Calculated properties

KNi2Se2 [I4/mmm], +1% biaxial strain in the (001) plane
functional: AM05
N(E) within ~0.2 eV of EF: 1.101 states/eV per atom
energy relative to the unstrained structure: 0.798 meV per atom
mean in-plane normal stress in the tension-positive convention: 0.640 GPa

bismuth monoselenide [Fm-3m]
functional: PBE+D4
remark: doubtful: it includes the strain energy of another functional's geometry
formation energy from the elements: -0.2 eV/atom
experimental value: BiSe (P-3m1): formation enthalpy -0.228 eV/atom (298.15 K, solution calorimetry)

famatinite-type Ga3AlAs4, uniaxial strain ε = +3% along [100]
functional: GGA-PBEsol
c-axis lattice parameter: 11.27 Å
crystal density: 4.779 g/cm3
mean distance to the closest neighbouring atom: 2.471 Å
d_min(As–first shell): 2.469 Å
largest As–ligand distance in the first coordination shell: 2.476 Å
avg. transverse strain εT: -0.920 %

Pb4SSe3 [P4/mmm], uniaxial strain ε = -4.5% along [001]
functional: GFN1-xTB (tight binding)
energy relative to the unstrained structure: 53.36 meV per atom
uniaxial tensile stress (negative in compression): -16.20 GPa

sodium oxide [Pnma], +3% strain along the [100] axis, no transverse cell relaxation
functional: r2SCAN meta-GGA
conduction-band effective mass: 0.34 mₑ

AlCu2InO4 [P-3m1]
functional: r2SCAN+D3(BJ)
remark: doubtful
directionally averaged hole effective mass (harmonic mean): 3.367 mₑ

CdZnAsF [P-6m2], pressurized to 6 GPa
functional: DFT-LDA
N(E) within ~0.2 eV of EF: 0.137 states/eV per atom

rutile magnesium fluoride [P4_2/mnm], -3.6% (001) biaxial strain, out-of-plane dimension fixed
functional: RPBE
theoretical direct band gap: 7.879 eV
experimental value: unstrained MgF2 (P42/mnm): band gap 12.0 eV

SiCO4 [Cc]
functional: GGA-PBEsol
conduction-band effective mass: 0.57 mₑ

δ′-niobium nitride [P6_3/mmc]
functional: GGA-PBE
polycrystalline transverse sound velocity: 4.718 km s⁻¹
elastic-constant Debye temperature TD: 703.0 K
experimental value: NbN (hexagonal epsilon-NbN, P63/mmc): transverse speed of sound 4.91 km/s (ceramic, 300 K, ultrasonic interferometry), Debye temperature 738 K (ceramic, 300 K, from elastic constants, ultrasonic interferometry)

B2 TiZn
functional: SevenNet-0 (machine-learned potential)
remark: without LO-TO splitting
highest Γ-point phonon frequency: 215 1/cm

TlSe-type TlInTe2 [I4/mcm], -1% biaxial strain in the (110) plane
functional: DFT-LDA
energy relative to the unstrained structure: 1.452 meV per atom
mean in-plane normal stress in the tension-positive convention: -0.725 GPa

NbTiV2Si4 [Pmmm], (010)-plane biaxial strain: -2%
functional: GGA-PBEsol
remark: doubtful
energy relative to the unstrained structure: 12.30 meV per atom

HgZn3Te4 [P3m1]
functional: GGA-PBEsol
elastic stiffness constant C13: 28.35 GPa
elastic stiffness constant C33: 93.71 GPa
elastic stiffness constant C44: 16.74 GPa
ν (Hill average): 0.314
longitudinal acoustic velocity (polycrystalline average): 3.415 km s⁻¹
polycrystalline transverse sound velocity: 1.778 km s⁻¹

Na2AgInF6 [Fm-3m]
functional: GGA-PBEsol
remark: without LO-TO splitting
highest Γ-point phonon frequency: 514 1/cm

Se5Te [C2], (010)-plane biaxial strain: +3%
functional: PBE+D3(BJ)
largest Te–ligand distance in the first coordination shell: 2.686 Å
strain perpendicular to the (010) plane: -2.597 %